First-principles data

Within r2SCAN, rhombohedral SrPbScBiO₆ (R3, no. 146) is found to have a bulk modulus B0 of 129 GPa.
trigonal Ag-Cu compound AgCu₂ (P3₁12, no. 151) was studied in PBEsol, where its bulk modulus B0 equals 148 GPa.
orthorhombic SrCaNH (Imma, no. 74) was studied in PBEsol, where its bulk modulus B0 equals 53 GPa.
Within MACE-MPA-0 (machine-learned potential), rhombohedral magnesium yttrium rhodium antimonide MgYRh₄Sb₂ (R-3m, no. 166) is found to have a bulk modulus B0 of 122 GPa.
Within PBEsol, monoclinic Fe-Pt-Pd-Ni compound Fe₂Pt₂PdNi (Cm, no. 8) is found to have a bulk modulus B0 of 222 GPa.
SrYAuSe3 (P21/m) was studied in PET-OMAD-S (machine-learned potential), where its bulk modulus B0 equals 46 GPa.
Within MACE-MPA-0 (machine-learned potential), monoclinic MgCdHf₂Ti₂O₁₀ (Cm, no. 8) is found to have a bulk modulus B0 of 139 GPa.
orthorhombic Mn-Fe-Ni-Ga compound MnFeNi₅Ga (Amm2, no. 38) was studied in PBEsol, where its bulk modulus B0 equals 187 GPa.
Within PBEsol, La3CSb (P63/mmc) is found to have a bulk modulus B0 of 53 GPa.
rhombohedral In₄GaTe₃Se₂ (R3m, no. 160) was studied in PET-MAD-S 1.6 (machine-learned potential), where its bulk modulus B0 equals 39 GPa.
Within PBEsol, LaCu6Si2 (P4/mmm) is found to have a bulk modulus B0 of 131 GPa.
tetrataenite (FeNi) was studied in PBEsol, where its bulk modulus B0 equals 209 GPa.
MgZr3Co2 (P4/mmm) was studied in PET-OMat-S (machine-learned potential), where its bulk modulus B0 equals 85 GPa.
Within PET-MAD-S 1.6 (machine-learned potential), MgCd4S3Se2 (R3m) is found to have a bulk modulus B0 of 55 GPa.
Within PBEsol, MgSn5Te6 (C2/m) is found to have a bulk modulus B0 of 47 GPa.
Within PBEsol, tetragonal Y-Sc-Cu compound YScCu (I4mm, no. 107) is found to have a bulk modulus B0 of 65 GPa.
Within PBEsol, tetragonal aluminum molybdenum oxide Al₂MoO₆ (P4₂/mnm, no. 136) is found to have a bulk modulus B0 of 224 GPa.
Within PBEsol, tetragonal Sc-Au-In compound Sc₃AuIn₂ (P4/mmm, no. 123) is found to have a bulk modulus B0 of 82 GPa.
chalcopyrite-type ZnGeP₂ was studied in MACE-MPA-0 (machine-learned potential), where its bulk modulus B0 equals 75 GPa. In experiments on it, the bulk modulus is 79 GPa (energy-dispersive x-ray diffraction in a diamond anvil cell).
Within PET-OMat-S (machine-learned potential), orthorhombic La-Ce-In compound LaCe₂In₂ (Imm2, no. 44) is found to have a bulk modulus B0 of 46 GPa.
La3Fe2B2N3 (I4/mmm) was studied in PET-OMat-S (machine-learned potential), where its bulk modulus B0 equals 135 GPa.
Within rVV10, Li2PdI6 (P-31m) is found to have a bulk modulus B0 of 16 GPa.
monoclinic gallium selenide GaSe (Cm, no. 8) was studied in r2SCAN+D3(BJ), where its bulk modulus B0 equals 31 GPa. Experimentally, GaSe (P-6m2) has a bulk modulus of 35.5 GPa (synchrotron X-ray diffraction in a diamond anvil cell).
rhombohedral Hf₂PSe₂ (R-3m, no. 166) was studied in rVV10, where its bulk modulus B0 equals 51 GPa.